Rb2K2HgP2 in R-3m, In substituting for Hg, 1 in 4
functional: HSE06
calculated widest gap in the density of states around EF: 0.838 eV
largest local spin magnetic moment μ_spin: 0.026 Bohr magnetons

PbHfO3 in R-3, (11-20) surface, 11.3 Å film
functional: HSE12s
IP: 6.75 eV

CaIrPtSi2 in No. 129, (100) facet, film thickness 8.2 Å
functional: optB86b-vdW
workfunction: 4.34 eV

BaAuSn in Imm2, (100) surface, 4.9 Å film
functional: r²SCAN+SOC
IP: 2.84 eV

Y6MoO12 in No. 148, Hf substitutional on Y (HfY), substitution level 1/12
functional: B1WC
remark: doubtful
calculated widest gap in the density of states around EF: 2.017 eV

TaRuCoGa in No. 216, (110) facet, film thickness 8.5 Å
functional: r2SCAN
remark: doubtful
surface formation energy: 2.39 J m-2

UCu2P2O10 in No. 12, Cl substitutional on O (ClO) (site 4 of 4), substitution level 1/20
functional: r²SCANh
calculated widest gap in the density of states around EF: 2.111 eV
calculated occupied-unoccupied gap: 0.000 eV

copper(III) fluoride, neutral vacant Cu site (VCu) in a sheet, 32-atom simulation cell, F-rich chemical potentials
functional: r²SCAN+D3(BJ)-ATM
E_form: 2.08 eV

TaCu5 in No. 123, (101) facet, film thickness 5.2 Å
functional: r2SCAN
workfunction: 4.57 eV

Bi2Sb2STe5, neutral vacant Bi site (VBi) (next to 2 S and 4 Te) in a sheet, 20 atoms/cell
functional: r²SCAN+D3(BJ)
remark: doubtful: the moment doesn't fit the electron count, so bands are partly filled on this k-mesh
cell spin magnetic moment: 0.778 Bohr magnetons
largest local spin magnetic moment μ_spin: 0.096 Bohr magnetons

K2MgGeS4 in No. 121, (100) facet, film thickness 11.4 Å
functional: WC
remark: doubtful: it includes the strain energy of another functional's geometry
surface formation energy: 0.34 J m-2

HfZrTi2N4 in P4/mmm
functional: SCAN+rVV10
near-Fermi-level density of states (DOS, window half-width ≈ 0.4 eV): 0.425 states/eV per atom

MgGeO3 in P21/m, sheet, 2 layers
functional: mTASK
calculated bandgap energy: 5.85 eV
observed: bulk MgGeO3 (Pbca): optical gap 5.68 eV (polycrystal, 295 K, diffuse reflectance)

Sc4In3AlN8 in No. 25, neutral vacant N site (VN) (site 3 of 6), 32 atoms/cell
functional: LDA
remark: doubtful
cell spin magnetic moment: 0.000 Bohr magnetons
largest local spin magnetic moment μ_spin: 0.000 Bohr magnetons

BaRhIrSn2 in No. 119
functional: r2SCAN
near-Fermi-level density of states (DOS, window half-width ≈ 0.2 eV): 0.363 states/eV per atom

CdHg2Zn2S5 in No. 160, (11-20) facet, film thickness 6.0 Å
functional: r2SCAN
surface formation energy: 0.36 J m-2

V3CrPt4 in No. 139
functional: PET-OMat-S (machine-learned potential)
Voigt–Reuss–Hill shear modulus: 125.2 GPa
Young's modulus (Voigt–Reuss–Hill average): 313.7 GPa
maximum phonon frequency at Γ (simulation cell): 246.7 cm-1
mixing enthalpy with respect to P4/mmm VPt and P4/mmm CrPt: -16.70 meV/atom
VRH Poisson's ratio: 0.253
isotropic aggregate VP: 5.132 km/s

VRu2Si in No. 123, Ta substitutional on vanadium (Ta_V), substitution level 1/8
functional: PBEsol
near-Fermi-level density of states (DOS, window half-width ≈ 0.4 eV): 0.952 states/eV per atom
spin polarisation of the electronic states near the Fermi level: 40.45 %
largest local spin magnetic moment μ_spin: 0.814 Bohr magnetons

Cu3N in Pm-3m, Mo substituting for Cu, 1 in 24
functional: PBEsol+DMFT
maximum long-time d-shell magnetic moment in the paramagnetic phase: 1.561 Bohr magnetons
largest instantaneous d-shell magnetic moment: 2.178 Bohr magnetons

V6FeIr in No. 200
functional: PBEsol
formation energy: -0.35 eV per atom

Ti3AuH3 in No. 223
functional: r2SCAN
near-Fermi-level density of states (DOS, window half-width ≈ 0.4 eV): 0.464 states/eV per atom

Hf6C in No. 162, Ge substitutional on C (GeC), substitution level 1/4
functional: r²SCAN+SOC
near-Fermi-level density of states (DOS, window half-width ≈ 0.4 eV): 0.751 states/eV per atom

Ta4NbC5 in No. 87
functional: PBEsol
bulk modulus B0: 340 GPa

MgCdSe2 in No. 8, Li substitutional on Cd (LiCd) (site 2 of 2), substitution level 1/8
functional: HSE06
calculated widest gap in the density of states around EF: 2.521 eV
calculated occupied-unoccupied gap: 0.000 eV